Calculated properties

r2SCAN+U run on Mg3Fe3O8 (space group R-3m) finished: volume per atom = 10 Å³ per atom
r2SCAN+U+rVV10 run on Na2Mn3I8 (space group R-3m, rhombohedral) finished: volume per atom = 35 Å³ per atom
r2SCAN meta-GGA run on Ba2LaPuO6 (space group Fm-3m, cubic) finished: volume per atom = 18 Å³ per atom
r2SCAN meta-GGA run on D022 VNi3 finished: volume per atom = 11 Å³ per atom [measured: volume 11.14 Å³/atom (diffraction)]
HSE06 hybrid DFT run on chalcopyrite ZnSiAs2 finished: volume per atom = 22 Å³ per atom
r2SCAN meta-GGA run on CuVBr4 (space group P-42c, tetragonal) finished: volume per atom = 32 Å³ per atom
r2SCAN+rVV10 run on Lu3H2Te3F (space group P-6m2, hexagonal) finished: volume per atom = 19 Å³ per atom
DFT (PBE) run on KNbSe2 (space group P63/mmc, hexagonal) finished: volume per atom = 23 Å³ per atom [measured: volume 22.34 Å³/atom (diffraction)]